[SevenNet-l3i5 (machine-learned potential)] monoclinic GeSiO2S2 in No. 5: shear modulus (Hill average) = 21.61 GPa, Young's modulus (Hill average) = 52.42 GPa
[DFT (PBEsol)] MgCoAsCl in P3m1: density = 3.947 g/cm³, mean distance to the nearest neighbour = 2.308 Å, lattice constant a = 3.627 Å, lattice constant c = 7.150 Å, mean distance from the Co site to its first shell of neighbours = 2.241 Å
[MACE-MPA-0 (machine-learned potential)] FeCoNi in P2/m, -1.6% uniaxial strain along [001]: energy relative to the unstrained cell = 2.656 meV/atom, uniaxial stress, positive in tension = -4.707 GPa
[PBE+U] SrCeO3 in P3m1, -4.5% biaxial strain in the (0001) plane, other dimensions held: calculated smallest direct gap = 2.484 eV
[PBE+D3(BJ)] trigonal WReS3Se in No. 156: volume = 18 Å³ per atom
[DFT (PBE)] rhombohedral SnSi4C3Ge2 in No. 160, pressurized to 8 GPa: density of states within about 0.2 eV of the Fermi level = 0.137 states/eV per atom
[DFT (PBE)] hexagonal LaNi3In2 in No. 189: magnetic moment = 0.0 μB per atom
[r2SCAN+rVV10] V2S3Se, sheet, +2% biaxial strain in its plane: magnetic moment = 0.3 μB per atom
[PBE+D2] rhombohedral Co2Te3 in No. 148: magnetic moment = 0.1 μB per atom
[PBEsol+U] tetragonal LuTiAl2O6 in No. 123: largest spin moment on one atom = 0.998 μB
[rev-vdW-DF2] WMo3S8 in Imm2 (remark: doubtful): hole mass (harmonic mean over directions) = 0.759 m_e
[PET-OMat-S (machine-learned potential)] epsilon-ZrH2 in I4/mmm: volume = 9 Å³ per atom; vs measured: volume = 9.13 Å³/atom (diffraction)
[DFT (PBEsol)] rhombohedral Cr6PAs5 in No. 155: density of states within about 0.4 eV of the Fermi level = 0.694 states/eV per atom, spin polarisation near the Fermi level = 21.95 %, largest spin moment on one atom = 2.042 μB
[DFT (PBEsol)] trigonal MgZn2O3 in No. 156, P3m1 ordering, 17% unlike pairs: calculated smallest direct gap = 1.139 eV; vs measured: MgZn2O3 (alloy, P63mc): band gap = 3.99 eV (film, optical transmission)
[DFT (PBEsol)] tetragonal LuAu2B2C in No. 139, at the lattice parameters of LuNi2B2C: density of states within about 0.2 eV of the Fermi level = 0.233 states/eV per atom, Drude plasma energy (mean over directions) = 5.819 eV, Drude plasma energy (in the basal plane) = 5.718 eV, Drude plasma energy (along c) = 6.017 eV, resistivity times mean free path, ρλ (mean over directions) = 11.81 10⁻¹⁶ Ω m², resistivity times mean free path, ρλ (in the basal plane) = 11.78 10⁻¹⁶ Ω m²
[PET-OMat-S (machine-learned potential)] cubic TaCo in No. 221 (remark: not the ground state): shear modulus (Hill average) = 49.36 GPa, Young's modulus (Hill average) = 136.6 GPa, elastic constant C11 = 234.8 GPa, elastic constant C12 = 175.3 GPa, elastic constant C44 = 69.33 GPa, Poisson's ratio (Hill average) = 0.383
[DFT (PBE)] tetragonal Mo9PtTiCu in No. 99 (remark: doubtful: it includes the strain energy of another functional's geometry): formation energy = 0.1 eV per atom
[DFT (PBEsol)] NaLiNb2O6 in R32: calculated smallest direct gap = 2.224 eV
[DFT (PBE)] tetragonal La2RuScO6 in No. 123, pressurized to 3 GPa: magnetic moment = 0.1 μB per atom
[HSE06 hybrid DFT] tetragonal SrCdRuO4 in No. 107: largest spin moment on one atom = 1.086 μB
[DFT (PBEsol)] hexagonal MnMo3P4 in No. 187, pressurized to 5 GPa: magnetic moment = 0.0 μB per atom
[DFT (PBEsol)] In2GaAlO6 in P-6m2: electron effective mass = 0.23 electron masses
[MACE-MPA-0 (machine-learned potential)] trigonal HfGeSi2O8 in No. 156, pressurized to 4.5 GPa: volume = 20 Å³ per atom
[WC] fluorite TiO2: calculated smallest direct gap = 1.826 eV; vs measured: TiO2 (anatase, I41/amd): smallest direct gap = 3.5 eV